First-principles data

| crystal | space group | system | method | remark | maximum zone-center phonon frequency (no LO-TO splitting) [cm⁻¹] | observed |
|---|---|---|---|---|---|---|
| In6WO12 | #148 | - | r2SCAN | without LO-TO splitting | 819 | - |
| Pb3CdTe4 | #47 | -2% biaxial strain in the (001) plane | GFN1-xTB (tight binding) | without LO-TO splitting | 156 | - |
| MoTaC2 | #156 | - | MACE-MPA-0 (machine-learned potential) | without LO-TO splitting | 598 | - |
| HgPb3Se3Te | R3m | at 8 GPa | r2SCAN | without LO-TO splitting | 165 | - |
| Ti7NbC4 | #160 | - | HSE06 | without LO-TO splitting | 750 | - |
| NiZrO3 | #148 | +1.5% biaxial strain in the (10-10) plane, other dimensions held | r2SCAN | without LO-TO splitting | 641 | - |
| Y6Co4NiPd | #139 | +2.4% uniaxial strain along [100], other dimensions held | r2SCAN | without LO-TO splitting | 188 | - |
| ordered In0.5Al0.5P0.25As0.75 | #115 | - | PBEsol+D3(BJ)-ATM | without LO-TO splitting | 375 | - |
| CuInSiS4 | #82 | +0.5% biaxial strain in the (001) plane | r2SCAN+D4 | without LO-TO splitting | 526 | - |
| HfSc3Ta4Ga4 | #107 | -3% uniaxial strain along [100] | PBEsol | without LO-TO splitting | 266 | - |
| ordered SnS0.25Se0.5Te0.25 | #12 | - | PBEsol | without LO-TO splitting | 169 | - |
| Cu2CdGeSe3Te | #8 | - | r2SCAN | without LO-TO splitting | 254 | - |
| Rh5Sn3 | #65 | - | HSE06 | without LO-TO splitting | 258 | - |
| LiIn2AlCl6 | #225 | - | PBEsol | without LO-TO splitting | 357 | - |
| Si2CSn | #42 | -1.5% biaxial strain in the (010) plane | r2SCAN | without LO-TO splitting | 696 | - |
| h-boron nitride | - | +4.5% shear strain between [0001] and [1-100] | r2SCAN+rVV10 | doubtful: the differences between the cells may be largely numerical noise or rounding; without LO-TO splitting | 1370 | unstrained BN (hexagonal, AA' stacking, P63/mmc): highest zone-centre phonon 1367 cm⁻¹ (infrared spectroscopy) |
| TiZrBi | #139 | - | HSE06 | without LO-TO splitting | 256 | - |
| CsRbSe | #129 | - | PBEsol | without LO-TO splitting | 115 | - |
| zircon-type hafnium orthosilicate | - | +2% biaxial strain in the (110) plane | r2SCAN | without LO-TO splitting | 995 | unstrained HfSiO4 (I41/amd): highest zone-centre phonon 1018 cm⁻¹ (Raman spectroscopy) |
| ordered GaTe0.75Se0.25 | #156 | at 6 GPa | rVV10 | without LO-TO splitting | 302 | - |
| CsAgOsO4 | #82 | - | MACE-MPA-0 (machine-learned potential) | without LO-TO splitting | 813 | - |
| K2AgSbO4 | #82 | +2% biaxial strain in the (001) plane, other dimensions held | PBEsol | without LO-TO splitting | 653 | - |
| MgSnHg2S4 | #121 | - | HISS | without LO-TO splitting | 329 | - |
| ScIn3Se6 | #146 | on the lattice of ScIn3S6 | r2SCAN | without LO-TO splitting | 302 | - |
| Ca5B3O9F | #8 | -1.5% uniaxial strain along [010] | r2SCAN | without LO-TO splitting | 1349 | - |
| chalcopyrite zinc silicon nitride | - | - | r2SCAN | without LO-TO splitting | 894 | - |
| PbMg2ZnSe4 | #6 | on the lattice of PbCd2ZnSe4 | r2SCAN | without LO-TO splitting | 274 | - |
| ditungsten nitride | #194 | - | HSE06 | without LO-TO splitting | 604 | - |
| ordered Hg0.8Cd0.2Se0.4Te0.6 | #44 | - | PET-OMat-S (machine-learned potential) | without LO-TO splitting | 155 | - |
| KGaSiS4 | #82 | - | r2SCAN+D3(BJ) | without LO-TO splitting | 516 | - |
| Zr4Ga3Si5 | Cm | - | PET-OMat-S (machine-learned potential) | without LO-TO splitting | 343 | - |
| FrAsN2 | #227 | - | r2SCAN | doubtful; without LO-TO splitting | 1046 | - |